Task: estimate the r²SCAN+SOC result for the La-Pd-Ag compound La4PdAg3 [#25] (under biaxial strain of -1.5% in the (001) plane).
Answer: computed band gap 0.0 eV

Q: What does HSE06 hybrid DFT give for Cd2Hg3S5 (cadmium mercury sulfide) [#160] ([1-100] axis strained uniaxially by -2.4%)?
A: The lattice constant a is 4.122 Å, the lattice constant c is 51.45 Å, the density is 6.382 g/cm³, the mean distance to the nearest neighbour is 2.552 Å, the shortest distance from Hg to its first shell of neighbours is 2.559 Å and the longest distance from Hg to its first shell of neighbours is 2.563 Å.

Q: What does rVV10 give for C28H30O2S2 [#2]?
A: The hole mass (harmonic mean over directions) is 2.227 m_e.

Task: estimate the r2SCAN meta-GGA result for MgV2S4 (magnesium vanadium sulfide) [#44] (under 4 GPa pressure).
Answer: shear modulus (Hill average) 38.42 GPa, Young's modulus (Hill average) 103.0 GPa, Poisson's ratio (Hill average) 0.341, longitudinal speed of sound in a polycrystal 6.526 km/s and transverse speed of sound in a polycrystal 3.204 km/s

Q: What does r2SCAN meta-GGA give for silicon(IV) oxide (SiO2) [#9] (under biaxial strain of +1.5% in the (001) plane)?
A: The volume is 16 Å³/atom.
As measured, unstrained SiO2 (Cc) has a volume of 14.74 Å³/atom (diffraction).

Q: What does AM05 give for Ti2FeGa [F-43m] (on the lattice of Mn2FeGa)?
A: The magnetic moment is 0.0 μB/atom.

Q: What does r²SCAN+D3(BJ) give for krypton (Kr) [#225]?
A: The electron effective mass is 0.47 m_e.
Experimentally, Kr (solid, Fm-3m) has an electron mass of 0.5 m_e (from Wannier series of methyl iodide impurity, impurity absorption spectra).

Task: estimate the DFT (PBEsol) result for Co5B2 (cobalt boride) [#65].
Answer: lowest optical phonon at the zone centre (negative if imaginary) 133.9 cm⁻¹